At the GGA-PBEsol level, Ni2Fe3 (C2/m) shows a volume of 10.9 Å³ per atom. At the GGA-PBEsol level, Ni2Pt3Fe (P4/mmm) shows a volume of 13.0 Å³ per atom. According to PET-OMat-S (machine-learned potential), Cd4ZnS4Te (I-4m2) has a volume of 26.7 Å³ per atom. At the GGA-PBE level, TiTa (Pm-3m) shows a volume of 17.5 Å³ per atom. At the MACE-MPA-0 (machine-learned potential) level, Nb2AsPO10 (P-4m2) shows a volume of 13.3 Å³ per atom. At the PET-OMat-S (machine-learned potential) level, SnCdRh2 (Fm-3m) shows a volume of 16.9 Å³ per atom. At the PET-OMat-S (machine-learned potential) level, ZnCd2SeTe2 (Imm2) shows a volume of 31.8 Å³ per atom. According to PET-OMAD-S (machine-learned potential), AlInSe3 (R3c) has a volume of 22.7 Å³ per atom. At the r2SCAN meta-GGA level, Zr4Se3S5 (P1) shows a volume of 21.9 Å³ per atom. At the MACE-MPA-0 (machine-learned potential) level, ZrHfSr2O6 (P21/c) shows a volume of 14.1 Å³ per atom. When NiAs2 (Pnnm) is measured, the volume is 16.29 Å³/atom (diffraction). At the PET-OMat-S (machine-learned potential) level, marcasite-type NiAs2 shows a volume of 16.6 Å³ per atom. Experimentally, NiSi (Pnma) has a volume of 12.15 Å³/atom (diffraction). According to GGA-PBEsol, B20 NiSi has a volume of 11.1 Å³ per atom. At the r2SCAN meta-GGA level, Pt2GeSi (P21/m) shows a volume of 15.8 Å³ per atom. At the GGA-PBEsol level, GaInPSb (R3m) shows a volume of 27.1 Å³ per atom. In experiments on Co (Fm-3m), the volume is 11.13 Å³/atom (291 K, diffraction). According to MEAM (force field), dhcp Co (P63/mmc) has a volume of 11.1 Å³ per atom. When HgTe (F-43m) is measured, the volume is 33.50 Å³/atom (diffraction). According to Stillinger-Weber (force field), coloradoite (HgTe) has a volume of 33.7 Å³ per atom. According to revPBE+D3(BJ), KRbAl2Ge2O8 (P3) has a volume of 15.8 Å³ per atom. At the rev-vdW-DF2 level, SnGeS2 (P21/m) shows a volume of 22.9 Å³ per atom. As measured, K2B2ZrO6 (R-3m) has a volume of 12.83 Å³/atom (diffraction). According to MACE-MPA-0 (machine-learned potential), K2B2ZrO6 (R-3m) has a volume of 13.7 Å³ per atom. In the lab, Si (Ia-3) shows a volume of 18.26 Å³/atom (diffraction). At the GGA-PBE level, BC8 Si shows a volume of 18.5 Å³ per atom. According to MACE-MPA-0 (machine-learned potential), FeHf6Sb2 (P-62m) has a volume of 20.5 Å³ per atom. According to AM05, Zn3Cd2S4Te (Imm2) (remark: doubtful: the pseudopotential, basis or grid may have caused an error) has a volume of 23.8 Å³ per atom. According to AM05, ZrHf3O8 (Amm2) has a volume of 11.0 Å³ per atom. When NiSbS (P213) is measured, the volume is 16.95 Å³/atom (diffraction). According to GGA-PBEsol, NiSbS (P213) has a volume of 16.7 Å³ per atom. According to GGA-PBE, AlAgKF5 (Pmmm) has a volume of 15.8 Å³ per atom. Experimentally, TiO2 (P42/mnm) has a volume of 10.39 Å³/atom (300 K, diffraction). According to PET-OMAD-S (machine-learned potential), rutile (TiO2) has a volume of 10.3 Å³ per atom. According to GGA-PBEsol, AlInO3 (Cc) has a volume of 15.0 Å³ per atom. According to PET-MAD-S 1.6 (machine-learned potential), WTaHf3C5 (Imm2) has a volume of 11.6 Å³ per atom. Measurements on TaSi2 (P6422) find a volume of 14.47 Å³/atom (diffraction). At the GGA-PBEsol level, C40 TaSi2 shows a volume of 14.3 Å³ per atom. When GaInO3 (P63/mmc) is measured, the volume is 11.42 Å³/atom (diffraction). According to MACE-MPA-0 (machine-learned potential), GaInO3 (R32) has a volume of 11.6 Å³ per atom. According to GGA-PBEsol, Cd2HgS3 (P3m1) has a volume of 24.9 Å³ per atom. According to PET-OMAD-S+D3(BJ) (machine-learned potential), Cd2AsI (P3m1) has a volume of 31.1 Å³ per atom.